Computed values

| formula | space group | system | functional | remark | calculated E_gap [eV] | expt. |
|---|---|---|---|---|---|---|
| Mo₁₀WTiTa₄ | Cmmm, No. 65 | - | HSE06 | - | 0.00 | - |
| (100) MnPdCaGe₂ surface | I4̄m2, No. 119 | slab thickness = 4.1 Å | PBEsol+SOC | - | 0.00 | - |
| (110) InCuTiMg surface | P4mm, No. 99 | slab thickness = 8.5 Å | HSE06 | - | 0.00 | - |
| (100) Co₂HoSi₂ surface | I4/mmm, No. 139 | slab thickness = 3.8 Å | r2SCAN | - | 0.00 | - |
| SnAu₂Sr₂ | C2/m, No. 12 | - | HSE06 | - | 0.00 | - |
| MgZnTe2 | Pna21 | (010) surface, 4.4 Å film | HSE06 | - | 3.72 | - |
| monoclinic hafnium molybdate | C2/c, No. 15 | - | HSE03 | - | 4.13 | - |
| WTi₄Hf | Cmmm, No. 65 | - | WC | - | 0.00 | - |
| (110) Al₃CuNi₄ surface | P4/mmm, No. 123 | slab thickness = 10.2 Å | HSE06 | - | 0.00 | - |
| Y2Pd6B | R-3m | (0001) surface, 13.9 Å film | HSE12s | - | 0.00 | - |
| Co₄Mn | I4/m, No. 87 | - | HSE06 | - | 0.00 | - |
| (100) InBa₂O₃F surface | P4/nmm, No. 129 | slab thickness = 8.3 Å | HSE06 | - | 2.84 | bulk InBa2O3F (P4/nmm): band gap 4.28 eV (powder, diffuse reflectance) |
| (112̄0) Pd₃Co₃Fe₂ surface | P3m1, No. 156 | slab thickness = 5.3 Å | HISS | - | 0.00 | - |
| (101) NiRb₂Br₄Cl₂ surface | I4/mmm, No. 139 | slab thickness = 17.3 Å | SG4 | doubtful: the gap is so narrow that the bands may be crossed or inverted | 0.07 | - |
| (112̄0) VScO₃ surface | R3̄, No. 148 | slab thickness = 10.3 Å | AM05 | - | 0.00 | - |
| (110) InAuZr surface | F4̄3m, No. 216 | slab thickness = 11.3 Å | HSE12s | - | 0.00 | - |
| IrO2 | P42/mnm | (101) surface, 10.3 Å film | HSE06 | - | 0.00 | bulk IrO2 (rutile, P42/mnm): band gap 0 eV (metallic, no gap) |
| (110) In₂PBi surface | I4̄2d, No. 122 | slab thickness = 6.7 Å | LDA | doubtful: the gap is so narrow that the bands may be crossed or inverted | 0.05 | - |
| (100) Ag₂Ca₄Sr surface | P2₁/m, No. 11 | slab thickness = 7.7 Å | HSE06 | - | 0.00 | - |
| Sc3Sn | Pm-3m | - | rev-vdW-DF2 | - | 0.00 | - |
| (010) Cd₂P₃I surface | C2/c, No. 15 | slab thickness = 9.3 Å | HSE06 | - | 0.81 | bulk Cd2P3I (C2/c): band gap 1.74 eV (powder) |
| SnPbSe₂ | R3m, No. 160 | 2D sheet, N = 3 layers | N12 | - | 0.00 | - |
| KHSe | Cc, No. 9 | - | WC | - | 2.73 | - |
| magnesium telluride | Cmc2₁, No. 36 | - | DD-RSH-CAM | - | 3.67 | MgTe (phase not stated): band gap 3.6 eV |
| (010) Pt₆Ge₃Si surface | Amm2, No. 38 | slab thickness = 7.0 Å | HSE06 | - | 0.00 | - |
| HfSn2S4Se2 | C2/m | - | r2SCAN+rVV10 | - | 0.77 | - |
| Nb3Mo2CrC2N4 | Cm | - | HSE06 | - | 0.00 | - |
| TiTa₃C₄ | - | (112̄0)-oriented film, ~8 Å thick ({110} of the parent cubic lattice), outermost Ta replaced by V | HSE06 | - | 0.00 | - |
| Rb2TiCl4Br2 | I4/mmm | (100) surface, 7.1 Å film | LDA | - | 1.91 | - |
| (100) BiLaO₃ surface | Pnma, No. 62 | slab thickness = 12.9 Å | r2SCAN | - | 2.80 | - |
| (110) AuNb₈ surface | I4/mmm, No. 139 | slab thickness = 13.7 Å | HSE06 | - | 0.00 | - |
| In₂Zn₂AgNaS₆ | Pm, No. 6 | - | HSE06 | - | 1.73 | - |